1. WNb (Pm-3m), at 8 GPa: GGA-PBE (remark: without LO-TO splitting) highest optical phonon frequency at Γ 241 cm^-1
2. AgP$_2$ (P2$_1$/c, monoclinic), +2% biaxial strain in (001), no Poisson relaxation: PET-MAD-S 1.6 (machine-learned potential) energy difference ΔE with respect to the unstrained lattice 6.812 meV atom⁻¹, mean biaxial stress (tension positive) 2.694 GPa
3. CrOBr, nanosheet: GGA-PBEsol ⟨d$_{NN}$⟩ 2.126 Å, thickness between the outermost atoms 5.316 Å, unit-cell parameter a 3.254 Å, b lattice parameter 3.832 Å, ⟨d⟩ from the Br site to its 2 NNs 2.450 Å
4. Ti4GeSi7 (C2), +2% uniaxial strain along [001]: GGA-PBEsol (remark: doubtful: the average over energy may be far from the value at the Fermi level itself, and can even change the other way) DOS near E$_F$ (about ±0.4 eV) 0.358 states/eV per atom
5. Tc$_4$MgO$_8$ (R$\bar{3}$m, rhombohedral): SevenNet-l3i5 (machine-learned potential) elastic stiffness coefficient c$_{44}$ 6.80 GPa, Poisson's ratio (Hill) 0.427, longitudinal sound velocity v$_l$ (polycrystalline) 4.153 km/s, speed of sound (shear waves, polycrystal) 1.479 km/s, Debye temperature from elastic wave velocities 220.1 K
6. SnGeSi$_2$O$_8$ (P1, triclinic), uniaxially strained by +1.5% along [001]: r²SCAN unit-cell parameter a 5.073 Å, b lattice parameter 6.919 Å, lattice constant c 7.086 Å, volumetric mass density 2.894 g/cm3, ⟨d$_{NN}$⟩ 1.674 Å, minimum first-shell distance around O 1.612 Å
7. NiI$_2$, nanosheet: PBEsol+U (remark: not the ground state) lowest optical phonon frequency at Γ (imaginary shown as negative) 71.66 cm^-1
8. Hf$_3$CN$_2$ (I4/mmm, tetragonal): GGA-PBEsol ρ$_0$ × λ (∥ c) 15.96 10⁻¹⁶ Ω m²
9. In$_2$PAs (I$\bar{4}$2d, tetragonal), +1.6% isotropic strain within the (100) plane: GGA-PBEsol lattice constant c 12.15 Å, volumetric mass density 5.133 g/cm3, ⟨d$_{NN}$⟩ 2.584 Å, minimum first-shell distance around P 2.564 Å, maximum first-shell bond length around phosphorus 2.565 Å, perpendicular strain ε$_⊥$ along the (100) normal -1.785 %
10. Sn$_2$GeSi$_5$ (Cm, monoclinic), uniaxial [100] strain of +2%, laterally clamped: GFN1-xTB (tight binding) energy difference ΔE with respect to the unstrained lattice 3.571 meV atom⁻¹, σ (uniaxial, tension positive) 2.326 GPa
11. TaNbC2 (Pmm2), on the lattice of TaNbN2: GGA-PBEsol DOS near E$_F$ (about ±0.2 eV) 0.709 states/eV per atom, Fermi velocity averaged over the Fermi surface 4.001 10⁵ m/s
12. NbGe$_2$ (Fddd, orthorhombic): GGA-PBE mean atomic volume 16.5 A^3/atom
13. MgBaSe$_2$ (R$\bar{3}$m, rhombohedral), P = 6 GPa: GGA-PBE unit-cell parameter a 4.147 Å, lattice constant c 20.52 Å, volumetric mass density 5.209 g/cm3, ⟨d$_{NN}$⟩ 2.859 Å
14. RuLaBa$_2$O$_6$ (R$\bar{3}$, rhombohedral), P = 5 GPa: MACE-MPA-0 (machine-learned potential) mean atomic volume 15.5 A^3/atom; vs measured: RuLaBa2O6 (P-1) at ambient pressure: volume = 15.59 Å³/atom (diffraction)
15. TiW$_2$ZrSi$_4$ (Pmm2, orthorhombic): SevenNet-0 (machine-learned potential) Voigt–Reuss–Hill shear modulus 46.45 GPa, Hill Young's modulus E$_H$ 128.2 GPa, Poisson's ratio (Hill) 0.380, longitudinal sound velocity v$_l$ (polycrystalline) 5.427 km/s, speed of sound (shear waves, polycrystal) 2.387 km/s, Debye temperature from elastic wave velocities 320.0 K
16. BiSn$_2$PCl$_2$, nanosheet: r²SCAN CBM effective mass 0.11 m0